{"formula": "PdSBr", "sg": "C2/m", "case": "+3% biaxial strain in the (001) plane, other dimensions held", "xc": "GW (G₀W₀@PBE)", "computed minimum direct band gap [eV]": 1.683}
{"formula": "cinnabar-type HgSe", "sg": "P3221", "case": "+3.6% shear strain between [11-20] and [1-100]", "xc": "evGW@r2SCAN", "computed minimum direct band gap [eV]": 1.729, "median optical transition energy [eV]": 4.516, "experiment": "unstrained HgSe (F-43m): band gap 0.0 eV (zero-gap material)"}
{"formula": "cadmium silicon diphosphide chalcopyrite", "case": "-1.5% isotropic strain within the (001) plane", "xc": "RS-DDH", "computed minimum direct band gap [eV]": 2.090, "experiment": "unstrained CdSiP2 (chalcopyrite, I-42d): smallest direct gap 2.75 eV (300 K, electroreflectance)"}
{"formula": "trigonal GaAs5Se6Te3", "sg": "P3m1", "case": "+1.5% isotropic strain within the (0001) plane", "xc": "GW (G₀W₀@HSE06)", "remark": "doubtful: the result may have an error that comes from the set-up or the analysis", "computed minimum direct band gap [eV]": 0.749}
{"formula": "tetragonal AlNaSiO4", "sg": "I-4", "case": "constrained to the AgAlSiO4 lattice", "xc": "rMGGAC", "computed minimum direct band gap [eV]": 5.984}
{"formula": "tetragonal Ni2TiZrSi2", "sg": "P-4m2", "xc": "WC", "computed minimum direct band gap [eV]": 0.776}
{"formula": "tetragonal Li5PS", "sg": "P4/mmm", "xc": "r2SCAN0", "computed minimum direct band gap [eV]": 3.798}
{"formula": "trigonal ZnCdTe2", "sg": "P3m1", "xc": "PBEsol+D3", "computed minimum direct band gap [eV]": 0.650}
{"formula": "orthorhombic ScMgNO", "sg": "Pbcm", "case": "at 3 GPa", "xc": "LAK", "computed minimum direct band gap [eV]": 2.176}
{"formula": "monoclinic SnSiO4", "sg": "Cc", "case": "sheared by +4.5% between the [001] and [010] axes", "xc": "GLLB-SC", "computed minimum direct band gap [eV]": 6.240}
{"formula": "orthorhombic CaS2 (calcium disulphide)", "sg": "Pna2_1", "xc": "MN12-SX", "computed minimum direct band gap [eV]": 3.434}
{"formula": "triclinic MgP4O8", "sg": "P-1", "xc": "DFT-PBEsol", "computed minimum direct band gap [eV]": 0.954}
{"formula": "C2Cl4N3As", "sg": "Cmcm", "case": "on the lattice of C2Cl4N3P", "xc": "r2SCAN+D3(BJ)", "computed minimum direct band gap [eV]": 3.277}
{"formula": "orthorhombic SbN2F5", "sg": "Immm", "xc": "DD-PBE0", "computed minimum direct band gap [eV]": 10.52}
{"formula": "MoO3", "sg": "Cmcm", "xc": "WC", "remark": "doubtful: the gap is so narrow that the bands may be crossed or inverted", "computed minimum direct band gap [eV]": 0.893, "experiment": "MoO3 (orthorhombic alpha-MoO3, Pnma): smallest direct gap 3.2 eV (nanostructure, diffuse reflectance spectroscopy)"}
{"formula": "rhombohedral SnSc2CdO6", "sg": "R3", "case": "uniaxial [0001] strain of +1%", "xc": "r2SCANh", "computed minimum direct band gap [eV]": 4.107, "median optical transition energy [eV]": 9.232}
{"formula": "rhombohedral YCsCl2Br2", "sg": "R3m", "xc": "HSE06@PBE", "computed minimum direct band gap [eV]": 5.631}
{"formula": "rhombohedral Al3In4P5As2", "sg": "R3m", "case": "uniaxial [11-20] strain of +3%", "xc": "hybrid DFT (HSE06)", "computed minimum direct band gap [eV]": 1.576, "total energy per atom referenced to zero strain [meV/atom]": 6.783, "uniaxial stress (tension positive) [GPa]": 2.979}
{"formula": "Rb2SBr4", "sg": "I4/mmm", "xc": "GW (G₀W₀@r2SCAN)", "computed minimum direct band gap [eV]": 4.410}
{"formula": "alpha-tin(II) oxide", "sg": "P4/nmm", "case": "under uniaxial strain of +2.4% in the [110] direction, other dimensions fixed", "xc": "HSE06+D3(BJ)", "computed minimum direct band gap [eV]": 2.393, "total energy per atom referenced to zero strain [meV/atom]": 5.874, "uniaxial stress (tension positive) [GPa]": 4.694, "experiment": "unstrained SnO (P4/nmm): smallest direct gap 2.27 eV"}
{"formula": "cubic SnSr3S4", "sg": "Pm-3m", "xc": "TASK", "computed minimum direct band gap [eV]": 0.939}
{"formula": "tetragonal MgK2Cl2I2", "sg": "I4/mmm", "case": "at 2 GPa", "xc": "optB88-vdW", "computed minimum direct band gap [eV]": 3.738}
{"formula": "orthorhombic B6NP5", "sg": "Pmm2", "case": "+3% isotropic strain within the (001) plane", "xc": "DD-RSH-CAM", "computed minimum direct band gap [eV]": 1.577, "median optical transition energy [eV]": 6.988}
{"formula": "AgCd2AlSe4", "sg": "Cm", "xc": "hybrid DFT (HSE06)", "computed minimum direct band gap [eV]": 1.225}
{"formula": "MgZn3STe3", "sg": "Amm2", "case": "+1% uniaxial strain along [100]", "xc": "evGW0@r2SCAN", "computed minimum direct band gap [eV]": 1.816}
{"formula": "monoclinic BiSeI (bismuth selenide iodide)", "sg": "P2_1/m", "case": "+1% isotropic strain within the (100) plane", "xc": "HSE06+D3(BJ)", "computed minimum direct band gap [eV]": 2.112, "experiment": "BiSeI (Pnma): smallest direct gap 1.39 eV (film, room-temperature photoluminescence peak)"}
{"formula": "rhombohedral Zn4HgSe2Te3", "sg": "R3m", "xc": "hybrid DFT (HSE06)", "computed minimum direct band gap [eV]": 0.642}
{"formula": "hexagonal B2Cl3I3", "sg": "P-6", "xc": "r2SCAN+D3(BJ)", "computed minimum direct band gap [eV]": 3.247}
{"formula": "rhombohedral HgNa4P2", "sg": "R-3m", "case": "uniaxial [0001] strain of -1.5%", "xc": "HSE06@PBE", "computed minimum direct band gap [eV]": 1.910}
{"formula": "CsKNaYCl6", "sg": "F-43m", "xc": "DFT (r2SCAN)", "computed minimum direct band gap [eV]": 5.673}
{"formula": "orthorhombic BiLi9Sb2", "sg": "Immm", "case": "(001) biaxial strain, ε∥ = +1.5%, ε⊥ = 0", "xc": "hybrid DFT (HSE06)", "remark": "doubtful: the step to a band edge, which was taken from another method's bands, may not hold here", "computed minimum direct band gap [eV]": 1.150}
{"formula": "LiCd2GaSe4", "sg": "I-4", "xc": "MGGAC", "computed minimum direct band gap [eV]": 2.571}